Relaxed structures from a DFT study of interstitial F in Sb2Se3 (Pnma)

They can include metastable forms and reference structures, such as a clean host or a free molecule. Learned potentials proposed many of the starting structures, and made any amorphous part.

A periodic cell (FSb24Se36, charge -1), relaxed in r2SCAN+rVV10 with forces of up to 0.21 eV/Å left:
61
Lattice="0 0 -11.609 0 -11.9659 0 -12.0115 0 0" pbc="T T T"
Sb -4.27 -4.95 -11.119
Sb -4.268 -0.982 -11.119
Se -10.442 -9.035 -11.019
Se -10.488 -5.036 -11.006
Se -10.476 -1.033 -10.998
Sb -4.07 -8.942 -10.949
F -1.408 -8.929 -10.197
Se -6.552 -8.971 -10.056
Se -6.66 -4.977 -10.064
Se -6.65 -0.993 -10.059
Sb -11.878 -10.949 -9.889
Sb -0.015 -7.191 -9.948
Sb -11.708 -3.051 -9.792
Se -3.484 -2.975 -9.304
Se -3.476 -10.996 -9.249
Se -3.501 -6.905 -9.241
Se -9.57 -10.964 -8.134
Se -9.572 -6.995 -8.133
Se -9.524 -3.005 -8.112
Sb -5.699 -10.932 -7.709
Sb -5.727 -6.941 -7.692
Sb -5.665 -2.953 -7.713
Se -0.677 -4.985 -7.27
Se -0.681 -0.969 -7.278
Se -0.643 -8.951 -7.221
Sb -10.197 -8.97 -6.392
Se -4.486 -8.928 -6.394
Sb -10.247 -5.046 -6.377
Se -4.486 -4.948 -6.385
Sb -10.262 -1.002 -6.366
Se -4.481 -0.953 -6.382
Sb -1.717 -10.949 -5.395
Sb -1.708 -6.943 -5.384
Sb -1.725 -2.979 -5.405
Se -7.531 -11.002 -5.125
Se -7.521 -7.003 -5.115
Se -7.554 -3.023 -5.131
Se -11.367 -2.979 -4.351
Se -11.384 -10.965 -4.26
Se -11.365 -6.969 -4.271
Sb -6.346 -5.007 -3.763
Sb -6.365 -1.024 -3.764
Sb -6.339 -9.007 -3.749
Se -2.51 -0.991 -3.565
Se -2.528 -8.956 -3.546
Se -2.49 -4.949 -3.544
Se -8.514 -8.98 -2.211
Sb -0.309 -8.979 -2.156
Se -8.515 -5.006 -2.199
Se -8.538 -0.992 -2.203
Sb -0.279 -4.907 -2.056
Sb -0.315 -1.014 -2.092
Se -5.332 -10.966 -1.472
Se -5.333 -6.974 -1.465
Se -5.368 -2.984 -1.426
Se -1.48 -11.003 -0.7
Se -1.495 -6.885 -0.72
Se -1.524 -2.958 -0.629
Sb -7.689 -10.982 -0.396
Sb -7.687 -7.009 -0.382
Sb -7.774 -3.018 -0.393

A periodic cell (FSb24Se36, charge +1), relaxed in r2SCAN+rVV10 with forces of up to 0.18 eV/Å left:
61
Lattice="0 0 -11.609 0 -11.9659 0 -12.0115 0 0" pbc="T T T"
Se -11.41 -9.88 -11.462
Sb -4.201 -8.92 -11.106
Sb -4.212 -4.94 -11.138
Sb -4.238 -0.965 -11.119
Se -10.391 -4.933 -10.951
F -9.892 -7.955 -10.815
Se -10.522 -1.171 -10.821
Se -6.571 -8.92 -10.06
Se -6.582 -4.93 -10.057
Se -6.6 -0.958 -10.051
Sb -11.354 -7.045 -9.716
Sb -11.766 -3.132 -9.641
Sb -11.803 -11.346 -9.258
Se -3.41 -10.927 -9.306
Se -3.395 -6.939 -9.328
Se -3.42 -2.932 -9.318
Se -9.523 -10.973 -8.057
Se -9.368 -7.03 -7.968
Se -9.543 -3.048 -8.02
Sb -5.588 -10.907 -7.757
Sb -5.591 -6.909 -7.776
Sb -5.591 -2.923 -7.744
Se -0.602 -5.096 -7.284
Se -0.633 -9.031 -7.24
Se -0.639 -1.13 -7.137
Se -4.455 -8.902 -6.383
Se -4.418 -4.913 -6.389
Se -4.433 -0.923 -6.36
Sb -10.194 -5.017 -6.281
Sb -10.252 -9.065 -6.193
Sb -10.242 -1.143 -6.137
Sb -1.756 -6.946 -5.453
Sb -1.743 -10.999 -5.337
Se -7.556 -10.973 -5.165
Se -7.525 -2.994 -5.161
Sb -1.756 -3.038 -5.225
Se -7.514 -6.972 -5.134
Se -11.36 -10.992 -4.258
Se -11.396 -6.975 -4.302
Se -11.314 -3.048 -4.303
Sb -6.381 -8.986 -3.793
Sb -6.34 -4.987 -3.78
Sb -6.376 -0.99 -3.799
Se -2.6 -8.978 -3.602
Se -2.462 -5.022 -3.496
Se -2.444 -1.01 -3.428
Sb -0.318 -8.736 -2.375
Se -8.546 -8.934 -2.191
Se -8.503 -4.95 -2.218
Se -8.543 -0.966 -2.195
Sb -0.287 -4.948 -1.918
Sb -0.204 -1.072 -1.944
Se -5.386 -10.939 -1.465
Se -5.258 -6.938 -1.513
Se -5.321 -2.945 -1.457
Se -1.355 -10.981 -0.641
Se -1.399 -6.928 -0.645
Se -1.5 -2.998 -0.573
Sb -7.762 -10.942 -0.422
Sb -7.631 -6.953 -0.436
Sb -7.697 -2.982 -0.393

A periodic cell (FSb24Se36, atomic moments summing to 0.5 μB), relaxed in r2SCAN+rVV10 with forces of up to 0.17 eV/Å left:
61
Lattice="0 0 -11.609 0 -11.9659 0 -12.0115 0 0" pbc="T T T"
Se -11.431 -9.876 -11.445
Sb -4.207 -4.923 -11.151
Sb -4.202 -8.916 -11.135
Sb -4.235 -0.949 -11.149
Se -10.395 -4.921 -10.965
F -9.896 -7.924 -10.863
Se -10.511 -1.176 -10.843
Se -6.585 -8.911 -10.064
Se -6.578 -4.923 -10.052
Se -6.625 -0.958 -10.044
Sb -11.372 -7.057 -9.735
Sb -11.779 -3.126 -9.649
Sb -11.798 -11.333 -9.261
Se -3.418 -10.922 -9.327
Se -3.397 -6.937 -9.343
Se -3.42 -2.921 -9.329
Se -9.507 -11 -8.056
Se -9.366 -7.056 -7.99
Se -9.538 -3.051 -8.02
Sb -5.592 -10.901 -7.769
Sb -5.587 -6.903 -7.784
Sb -5.596 -2.913 -7.762
Se -0.596 -5.1 -7.297
Se -0.63 -9.042 -7.247
Se -0.643 -1.131 -7.117
Se -4.453 -8.9 -6.39
Se -4.419 -4.906 -6.397
Se -4.432 -0.913 -6.374
Sb -10.199 -5.035 -6.287
Sb -10.25 -9.063 -6.211
Sb -10.238 -1.156 -6.136
Sb -1.745 -6.951 -5.449
Sb -1.739 -11.016 -5.318
Se -7.55 -10.97 -5.152
Se -7.513 -2.989 -5.155
Sb -1.753 -3.043 -5.22
Se -7.511 -6.975 -5.131
Se -11.387 -6.988 -4.304
Se -11.313 -3.069 -4.297
Se -11.36 -10.988 -4.243
Sb -6.378 -8.985 -3.776
Sb -6.344 -4.987 -3.773
Sb -6.36 -0.989 -3.786
Se -2.59 -8.959 -3.594
Se -2.456 -5.021 -3.48
Se -2.434 -1.022 -3.423
Sb -0.315 -8.74 -2.339
Se -8.552 -8.935 -2.176
Se -8.507 -4.939 -2.215
Se -8.535 -0.96 -2.183
Sb -0.264 -4.956 -1.915
Sb -0.191 -1.069 -1.908
Se -5.377 -10.934 -1.46
Se -5.255 -6.938 -1.514
Se -5.305 -2.942 -1.476
Se -1.418 -11.026 -0.639
Se -1.404 -6.93 -0.627
Se -1.499 -3.002 -0.559
Sb -7.78 -10.941 -0.388
Sb -7.641 -6.951 -0.426
Sb -7.696 -2.969 -0.38

A periodic cell (FSb24Se36, charge +1), relaxed in r2SCAN+rVV10 with forces of up to 0.15 eV/Å left:
61
Lattice="0 0 -11.609 0 -11.9659 0 -12.0115 0 0" pbc="T T T"
Se -11.372 -9.979 -11.524
Sb -4.202 -8.817 -11.17
Sb -4.219 -4.831 -11.188
Sb -4.24 -0.856 -11.162
Se -10.361 -5.055 -11.004
Se -10.514 -1.276 -10.847
F -9.834 -8.147 -10.699
Se -6.572 -8.822 -10.117
Se -6.585 -4.845 -10.103
Se -6.604 -0.861 -10.097
Sb -11.3 -7.149 -9.715
Sb -11.729 -3.259 -9.664
Se -3.415 -10.829 -9.365
Se -3.389 -6.841 -9.385
Se -3.424 -2.837 -9.373
Sb -11.794 -11.44 -9.309
Se -9.515 -11.057 -8.106
Se -9.343 -7.073 -7.961
Se -9.516 -3.15 -8.04
Sb -5.588 -10.815 -7.807
Sb -5.576 -6.819 -7.823
Sb -5.594 -2.83 -7.793
Se -0.629 -9.106 -7.288
Se -0.579 -5.177 -7.287
Se -0.622 -1.219 -7.189
Se -4.462 -8.815 -6.422
Se -4.416 -4.818 -6.441
Se -4.438 -0.829 -6.41
Sb -10.172 -5.104 -6.28
Sb -10.255 -9.177 -6.228
Sb -10.234 -1.246 -6.164
Sb -1.751 -7.066 -5.494
Sb -1.73 -11.105 -5.37
Sb -1.746 -3.148 -5.274
Se -7.558 -10.887 -5.21
Se -7.503 -6.87 -5.177
Se -7.507 -2.894 -5.201
Se -11.344 -11.084 -4.297
Se -11.395 -7.065 -4.328
Se -11.315 -3.113 -4.317
Sb -6.399 -8.898 -3.833
Sb -6.332 -4.892 -3.815
Sb -6.379 -0.894 -3.821
Se -2.608 -9.067 -3.647
Se -2.455 -5.101 -3.542
Se -2.432 -1.089 -3.477
Sb -0.329 -8.812 -2.412
Se -8.5 -4.848 -2.263
Se -8.568 -8.836 -2.226
Se -8.552 -0.871 -2.229
Sb -0.291 -5.029 -1.956
Sb -0.2 -1.159 -1.995
Se -5.276 -6.846 -1.559
Se -5.409 -10.828 -1.501
Se -5.316 -2.839 -1.51
Se -1.332 -11.056 -0.684
Se -1.403 -7.013 -0.684
Se -1.489 -3.076 -0.613
Sb -7.637 -6.836 -0.468
Sb -7.79 -10.821 -0.449
Sb -7.691 -2.868 -0.439

A periodic cell (FSb24Se36, charge +1), relaxed in r2SCAN+rVV10 with forces of up to 0.19 eV/Å left:
61
Lattice="0 0 -11.609 0 -11.9659 0 -12.0115 0 0" pbc="T T T"
Sb -4.321 -8.999 -11.194
Sb -4.325 -4.994 -11.191
Sb -4.3 -1.024 -11.216
Se -10.558 -8.869 -11.033
Se -10.473 -0.875 -10.996
Se -10.516 -4.916 -10.948
Se -6.676 -1.011 -10.156
Se -6.699 -9.033 -10.134
Se -6.696 -5.026 -10.143
Sb -11.752 -10.867 -9.787
Sb -11.689 -2.901 -9.608
Sb -11.675 -6.812 -9.456
Se -3.464 -10.995 -9.407
Se -3.485 -7.019 -9.419
Se -3.483 -3.015 -9.414
Se -9.576 -10.804 -8.087
Se -9.483 -6.891 -8.051
Se -9.489 -2.893 -8.105
Sb -5.625 -10.949 -7.839
Sb -5.64 -6.979 -7.816
Sb -5.654 -3.015 -7.811
Se -0.619 -4.891 -7.393
Se -0.62 -0.897 -7.361
Se -0.684 -8.749 -7.196
Se -4.459 -8.961 -6.453
Se -4.471 -5.005 -6.477
Se -4.492 -1.006 -6.459
Sb -10.23 -0.803 -6.363
Sb -10.279 -4.83 -6.277
Sb -10.247 -8.857 -6.189
Sb -1.75 -10.897 -5.464
Sb -1.924 -2.722 -5.46
Sb -1.68 -7.002 -5.259
Se -7.556 -11.034 -5.234
Se -7.553 -7.037 -5.245
Se -7.567 -3.077 -5.232
Se -11.347 -10.908 -4.431
Se -11.304 -6.895 -4.256
Se -11.567 -2.994 -4.298
F -2.911 -3.945 -4.132
Sb -6.369 -5.042 -3.9
Sb -6.407 -9.036 -3.849
Sb -6.416 -1.057 -3.837
Se -2.44 -9.019 -3.616
Se -2.5 -0.819 -3.603
Se -2.463 -5.719 -2.601
Se -8.594 -9.021 -2.308
Se -8.546 -5.025 -2.296
Se -8.59 -1.046 -2.295
Sb -0.215 -8.972 -2.063
Sb -0.114 -4.681 -2.039
Sb -0.292 -0.849 -2.019
Se -5.41 -11.022 -1.584
Se -5.439 -7.031 -1.525
Se -5.392 -3.03 -1.532
Se -1.537 -7.006 -0.788
Se -1.533 -10.869 -0.676
Se -1.478 -2.796 -0.714
Sb -7.777 -11.032 -0.478
Sb -7.815 -7.052 -0.487
Sb -7.771 -3.051 -0.475

A periodic cell (FSb24Se36, charge -1), relaxed in r2SCAN+rVV10 with forces of up to 0.16 eV/Å left:
61
Lattice="0 0 -11.609 0 -11.9659 0 -12.0115 0 0" pbc="T T T"
Sb -4.297 -8.943 -11.231
Sb -4.292 -4.961 -11.24
Sb -4.224 -0.971 -11.229
Se -10.523 -9.051 -10.963
Se -10.473 -1.038 -11.014
Se -10.503 -4.951 -10.917
Se -6.663 -8.961 -10.168
Se -6.657 -4.974 -10.165
Se -6.622 -0.983 -10.178
Sb -11.689 -11.03 -9.579
Sb -11.709 -2.955 -9.575
Sb -11.699 -7.019 -9.508
Se -3.476 -10.935 -9.417
Se -3.479 -6.957 -9.412
Se -3.467 -2.988 -9.419
Se -9.489 -11.006 -8.102
Se -9.48 -7.001 -8.107
Se -9.498 -3.001 -8.094
Sb -5.645 -10.931 -7.855
Sb -5.645 -6.938 -7.857
Sb -5.639 -2.945 -7.861
Se -0.612 -8.998 -7.395
Se -0.63 -4.996 -7.372
Se -0.626 -0.997 -7.298
Se -4.465 -8.935 -6.499
Se -4.468 -4.937 -6.494
Se -4.451 -0.951 -6.493
Sb -10.275 -9.018 -6.269
Sb -10.287 -5.012 -6.261
Sb -10.265 -1.039 -6.249
Sb -1.731 -10.936 -5.281
Sb -1.798 -6.958 -5.262
Sb -1.728 -3.025 -5.283
Se -7.521 -10.992 -5.235
Se -7.522 -7.001 -5.22
Se -7.529 -3.016 -5.244
Se -11.314 -10.972 -4.372
Se -11.353 -7.008 -4.437
Se -11.309 -3.014 -4.374
Sb -6.302 -9.001 -3.907
Sb -6.301 -4.997 -3.923
Sb -6.347 -1.02 -3.901
Se -2.44 -8.962 -3.517
Se -2.4 -4.997 -3.519
Se -2.467 -1.001 -3.542
Se -8.507 -9.007 -2.355
Se -8.505 -4.932 -2.352
Se -8.52 -0.992 -2.316
Sb -0.306 -0.982 -1.86
Sb -0.121 -8.845 -1.764
Sb -11.997 -5.11 -1.703
Se -5.342 -10.961 -1.556
Se -5.417 -6.968 -1.564
Se -5.334 -2.972 -1.555
F -10.668 -6.95 -1.481
Se -1.533 -10.932 -0.638
Sb -7.865 -6.975 -0.619
Se -1.578 -6.925 -0.628
Se -1.505 -2.972 -0.632
Sb -7.732 -10.971 -0.506
Sb -7.722 -2.974 -0.498

A periodic cell (FSb24Se36, charge -1), relaxed in r2SCAN+rVV10 with forces of up to 0.17 eV/Å left:
61
Lattice="0 0 -11.609 0 -11.9659 0 -12.0115 0 0" pbc="T T T"
Sb -4.317 -8.958 -11.13
Sb -4.336 -4.948 -11.13
Sb -4.316 -1.003 -11.142
Se -10.521 -9.011 -10.879
Se -10.532 -5.008 -10.852
Se -10.516 -1.028 -10.871
Se -6.681 -0.968 -10.072
Se -6.649 -8.965 -9.966
Se -6.695 -4.98 -10.026
Sb -11.723 -10.992 -9.525
Sb -11.731 -7.013 -9.517
Sb -11.745 -3.01 -9.503
Se -3.483 -10.969 -9.302
Se -3.481 -6.961 -9.295
Se -3.523 -2.965 -9.29
Se -9.546 -10.959 -7.975
Se -9.563 -6.987 -7.978
Se -9.56 -3.004 -7.972
Sb -5.69 -7.021 -7.867
Sb -5.673 -10.968 -7.818
Sb -5.746 -2.893 -7.766
Se -0.697 -8.963 -7.198
Se -0.695 -4.979 -7.204
Se -0.661 -0.982 -7.189
Se -4.517 -4.873 -6.46
Se -4.548 -9 -6.403
Se -4.499 -0.967 -6.362
Sb -10.334 -8.99 -6.163
Sb -10.267 -1.018 -6.165
Sb -10.338 -5.004 -6.149
Sb -1.756 -10.936 -5.265
Sb -1.748 -2.945 -5.257
Se -7.611 -7.017 -5.154
Se -7.562 -3.037 -5.166
Se -7.597 -11.005 -5.135
Sb -1.911 -6.938 -5.122
F -4.621 -6.886 -4.329
Se -11.376 -10.964 -4.234
Se -11.457 -6.967 -4.216
Se -11.362 -2.978 -4.232
Sb -5.973 -5.228 -4.112
Sb -6.299 -8.979 -3.933
Sb -6.392 -1.068 -3.906
Se -2.509 -0.971 -3.454
Se -2.513 -8.986 -3.409
Se -2.467 -4.903 -3.399
Se -8.546 -8.963 -2.262
Se -8.511 -4.985 -2.244
Se -8.568 -1.009 -2.233
Sb -0.303 -8.936 -1.867
Sb -0.341 -0.951 -1.855
Sb -0.25 -4.937 -1.843
Se -5.379 -10.94 -1.438
Se -5.414 -6.972 -1.366
Se -5.367 -2.983 -1.409
Se -1.528 -6.925 -0.565
Sb -7.79 -10.986 -0.487
Se -1.549 -10.914 -0.541
Sb -7.86 -6.942 -0.507
Sb -7.804 -3.062 -0.484
Se -1.54 -2.943 -0.545

A periodic cell (FSb24Se36, charge +1), relaxed in r2SCAN+rVV10 with forces of up to 0.21 eV/Å left:
61
Lattice="0 0 -11.609 0 -11.9659 0 -12.0115 0 0" pbc="T T T"
Sb -4.24 -8.861 -11.239
Sb -4.216 -4.896 -11.24
Sb -4.171 -0.921 -11.199
Se -10.424 -9.057 -11.027
Se -10.447 -5.041 -11.007
Se -10.426 -1.079 -11.022
Se -6.623 -0.953 -10.18
Se -6.602 -8.93 -10.094
Se -6.567 -4.879 -10.059
Sb -11.62 -11.044 -9.687
Sb -11.604 -7.047 -9.672
Sb -11.646 -3.05 -9.668
Se -3.439 -10.926 -9.36
Se -3.422 -2.925 -9.376
Se -3.477 -6.95 -9.344
Se -9.471 -11.015 -8.087
Se -9.457 -7.015 -8.06
Sb -5.749 -6.778 -8.089
Se -9.478 -3.033 -8.077
Sb -5.639 -10.97 -7.907
Sb -5.562 -2.908 -7.771
Se -0.688 -8.995 -7.364
Se -0.642 -5.011 -7.345
Se -0.626 -1.011 -7.33
Se -4.615 -8.86 -6.479
Se -4.476 -4.93 -6.483
Se -4.397 -0.913 -6.418
Sb -10.325 -9.035 -6.311
Sb -10.268 -5.019 -6.307
Sb -10.262 -1.045 -6.287
F -7.493 -5.748 -5.836
Sb -1.717 -11.007 -5.415
Sb -1.747 -6.984 -5.423
Sb -1.728 -3.013 -5.388
Se -7.482 -2.878 -5.204
Se -7.478 -11.152 -5.137
Se -11.363 -10.992 -4.334
Se -11.406 -7.026 -4.338
Se -11.363 -3.01 -4.336
Sb -5.875 -9.346 -4.166
Se -7.973 -7.781 -4.204
Sb -6.502 -5.088 -4.167
Sb -6.181 -1.081 -3.854
Se -2.504 -8.988 -3.604
Se -2.515 -4.996 -3.592
Se -2.474 -1.015 -3.583
Se -8.563 -4.963 -2.325
Se -8.423 -0.99 -2.274
Se -8.732 -8.773 -2.182
Sb -0.364 -8.967 -2.024
Sb -0.345 -4.983 -2.031
Sb -0.319 -0.987 -2.022
Se -5.283 -10.951 -1.451
Se -5.301 -3.039 -1.534
Se -5.355 -6.946 -1.44
Se -1.499 -2.977 -0.653
Se -1.519 -10.982 -0.635
Se -1.522 -6.964 -0.642
Sb -7.753 -3.014 -0.626
Sb -7.627 -11.097 -0.361
Sb -7.748 -6.892 -0.41

A periodic cell (FSb24Se36, charge -1), relaxed in r2SCAN+rVV10 with forces of up to 0.18 eV/Å left:
61
Lattice="0 0 -11.609 0 -11.9659 0 -12.0115 0 0" pbc="T T T"
Sb -4.316 -8.87 -11.239
Sb -4.255 -4.891 -11.228
Sb -4.322 -0.894 -11.222
Se -10.509 -5.054 -11.023
Se -10.567 -1.107 -10.982
Se -10.52 -8.949 -10.903
Se -6.68 -8.896 -10.167
Se -6.652 -4.9 -10.18
Se -6.695 -0.908 -10.178
Sb -11.755 -6.962 -9.587
Sb -11.711 -3.077 -9.563
Sb -11.718 -11.062 -9.514
Se -3.507 -10.879 -9.413
Se -3.504 -6.906 -9.417
Se -3.509 -2.885 -9.417
Se -9.498 -11.021 -8.113
Se -9.543 -7.018 -8.092
Se -9.507 -3.073 -8.109
Sb -5.678 -10.856 -7.861
Sb -5.687 -6.861 -7.869
Sb -5.683 -2.88 -7.851
Se -0.666 -9.02 -7.367
Se -0.629 -1.053 -7.419
Se -0.656 -5.014 -7.3
Se -4.513 -8.851 -6.497
Se -4.492 -4.865 -6.5
Se -4.501 -0.882 -6.501
Sb -10.319 -9.054 -6.265
Sb -10.299 -1.092 -6.278
Sb -10.297 -5.086 -6.242
Sb -1.835 -10.975 -5.28
Sb -1.768 -7.074 -5.283
Sb -1.762 -3.026 -5.288
Se -7.547 -10.93 -5.219
Se -7.557 -6.938 -5.249
Se -7.555 -2.944 -5.239
Se -11.391 -11.038 -4.448
Se -11.34 -7.04 -4.384
Se -11.35 -3.018 -4.371
Sb -6.322 -8.929 -3.93
Sb -6.382 -4.943 -3.906
Sb -6.323 -0.962 -3.904
Se -2.429 -9.031 -3.533
Se -2.5 -5.026 -3.546
Se -2.483 -1.02 -3.526
Se -8.53 -8.848 -2.352
Se -8.534 -0.967 -2.359
Se -8.556 -4.915 -2.315
Sb -0.335 -5.019 -1.846
Sb -0.229 -0.943 -1.8
Sb -11.952 -9.162 -1.669
Se -5.438 -10.881 -1.575
Se -5.37 -6.889 -1.552
Se -5.372 -2.916 -1.554
F -10.676 -10.909 -1.464
Sb -7.885 -10.898 -0.633
Se -1.602 -10.938 -0.639
Se -1.542 -6.986 -0.626
Se -1.583 -2.985 -0.65
Sb -7.759 -6.893 -0.495
Sb -7.761 -2.918 -0.509

A periodic cell (FSb24Se36, charge -1), relaxed in r2SCAN+rVV10 with forces of up to 0.22 eV/Å left:
61
Lattice="0 0 -11.609 0 -11.9659 0 -12.0115 0 0" pbc="T T T"
Sb -4.264 -8.961 -11.17
Sb -4.277 -4.967 -11.17
Sb -4.242 -1.002 -11.165
Se -10.468 -9.014 -10.955
Se -10.458 -1.035 -10.954
Se -10.486 -5.016 -10.94
Se -6.604 -0.995 -10.094
Se -6.597 -8.985 -10.007
Se -6.624 -4.976 -10.036
Sb -11.666 -11.002 -9.608
Sb -11.688 -7.016 -9.619
Sb -11.69 -3.01 -9.6
Se -3.422 -10.977 -9.335
Se -3.424 -6.973 -9.326
Se -3.451 -2.978 -9.318
Se -9.486 -10.972 -8.059
Se -9.513 -7.001 -8.063
Se -9.501 -3.005 -8.058
Sb -5.626 -10.992 -7.86
Sb -5.647 -7.017 -7.916
Sb -5.669 -2.925 -7.821
Se -0.635 -8.972 -7.268
Se -0.633 -4.988 -7.271
Se -0.601 -0.988 -7.27
Se -4.491 -9.009 -6.451
Se -4.469 -4.925 -6.479
Se -4.456 -0.979 -6.393
Sb -10.259 -9.001 -6.247
Sb -10.258 -5.008 -6.243
Sb -10.211 -1.028 -6.249
Sb -1.7 -10.94 -5.327
Sb -1.775 -6.947 -5.28
Sb -1.697 -2.938 -5.329
Se -7.546 -11.006 -5.184
Se -7.587 -7.041 -5.207
Se -7.526 -3.051 -5.203
Se -11.321 -10.968 -4.29
Se -11.362 -6.974 -4.31
F -4.69 -6.975 -4.279
Se -11.309 -2.987 -4.306
Sb -5.987 -5.228 -4.129
Sb -6.175 -8.954 -4.039
Sb -6.339 -1.069 -3.971
Se -2.457 -8.984 -3.514
Se -2.428 -4.926 -3.515
Se -2.459 -0.979 -3.519
Se -8.459 -8.967 -2.291
Se -8.461 -5.011 -2.277
Se -8.509 -1.015 -2.283
Sb -0.265 -8.943 -1.965
Sb -0.245 -4.944 -1.942
Sb -0.285 -0.96 -1.942
Se -5.298 -10.954 -1.467
Se -5.301 -2.995 -1.452
Se -5.356 -6.974 -1.364
Se -1.491 -10.924 -0.622
Se -1.49 -6.935 -0.633
Se -1.492 -2.956 -0.617
Sb -7.719 -10.987 -0.543
Sb -7.81 -6.973 -0.522
Sb -7.737 -3.066 -0.545

A periodic cell (FSb48Se72, atomic moments summing to 0.4 μB), relaxed in r2SCAN+rVV10:
121
Lattice="0 11.9659 11.609 0 11.9659 -11.609 -12.0115 0 11.609" pbc="T T T"
Se -0.613 14.828 -7.422
Se -0.672 10.733 -7.19
Sb -1.732 12.889 -5.426
Sb -1.814 8.909 -5.241
Sb -6.39 10.94 -3.796
Se -2.476 14.879 -3.608
Se -2.556 6.973 -3.462
Se -2.518 10.967 -3.527
Sb -0.343 3.216 -2.421
Se -8.574 10.929 -2.226
Sb -0.343 14.863 -1.978
Sb -0.327 18.753 -2.031
Sb -0.373 7.073 -1.899
Sb -0.354 10.966 -1.946
Se -5.386 8.936 -1.499
Se -5.464 12.938 -1.462
Se -5.339 16.929 -1.499
Se -1.414 5.048 -0.617
Se -1.585 9.048 -0.556
Se -1.583 12.944 -0.604
Se -1.557 16.817 -0.627
Se -1.513 20.704 -0.648
Sb -7.763 8.92 -0.423
Sb -7.85 12.916 -0.421
Sb -4.253 6.959 0.444
Sb -4.319 10.936 0.457
Sb -4.304 14.924 0.478
Sb -4.264 18.917 0.465
Se -10.546 10.65 0.692
Se -6.641 6.934 1.5
Se -6.712 10.928 1.498
Se -6.687 14.931 1.538
Se -3.454 4.962 2.255
Se -3.514 8.952 2.265
Sb -11.805 12.503 2.301
Se -3.517 12.911 2.266
Se -3.496 16.902 2.27
Se -3.452 20.913 2.275
Se -9.496 12.841 3.443
Se -9.552 8.803 3.524
Se -9.403 16.911 3.509
Sb -5.635 4.951 3.816
Sb -5.69 8.926 3.836
Sb -5.691 12.918 3.837
Sb -5.693 16.931 3.819
Sb -5.641 20.933 3.822
Se -0.608 6.91 4.229
Se -0.681 10.964 4.409
Se -0.729 14.912 4.417
Se -0.697 18.834 4.399
Se -4.481 2.973 5.219
Se -4.478 6.955 5.193
Se -4.49 10.926 5.202
Sb -10.238 14.852 5.235
Se -4.507 14.913 5.181
Se -4.474 18.91 5.189
Se -4.472 22.922 5.215
Sb -10.237 6.909 5.255
Sb -10.25 18.856 5.34
Sb -10.311 10.8 5.495
Sb -1.717 4.873 6.176
Sb -1.739 8.873 6.238
Sb -1.834 16.98 6.18
Sb -1.815 12.887 6.321
Se -7.58 0.966 6.448
Se -7.579 4.958 6.436
Se -7.558 8.931 6.422
Se -7.562 12.911 6.417
Se -7.54 16.911 6.428
Se -7.547 20.906 6.438
Se -11.334 12.889 7.208
Se -11.327 16.831 7.186
Se -11.367 8.921 7.313
Se -11.477 5.014 7.361
Sb -6.425 2.959 7.814
Sb -6.376 6.931 7.788
Sb -6.345 10.924 7.766
Sb -6.348 14.902 7.763
Sb -6.349 18.904 7.79
Se -2.495 6.826 8.006
Se -2.494 10.834 8.123
Se -2.675 14.942 8.067
Se -8.525 18.888 9.35
Se -8.601 3 9.402
Se -8.536 6.974 9.37
Se -8.525 10.938 9.355
Se -8.521 14.908 9.353
Sb -0.259 10.741 9.625
Se -5.33 8.947 10.127
Se -5.331 12.923 10.09
Se -5.33 16.906 10.101
Se -1.447 12.729 10.951
Sb -7.723 12.928 11.133
Sb -7.717 16.908 11.147
Sb -7.718 4.968 11.173
Sb -7.721 8.949 11.158
Se -11.528 1.949 11.679
Sb -4.236 10.932 12.086
Sb -4.218 14.946 12.057
F -10.171 4.168 12.189
Se -10.479 11.008 12.25
Se -10.468 14.861 12.217
Se -10.453 18.713 12.181
Se -10.466 7.213 12.253
Se -6.608 10.948 13.14
Se -6.595 14.924 13.102
Se -6.633 6.979 13.153
Sb -11.479 5.076 13.431
Sb -11.719 16.805 13.545
Sb -11.737 20.632 13.475
Sb -11.721 9.065 13.65
Sb -11.722 12.937 13.575
Se -3.453 12.938 13.888
Se -9.517 9.011 15.193
Se -9.558 12.937 15.204
Se -9.539 16.824 15.152
Sb -5.635 12.944 15.437
Sb -10.279 10.906 17.013
Sb -10.309 14.869 16.982
Se -11.357 8.832 18.877
Se -11.445 12.926 19.024
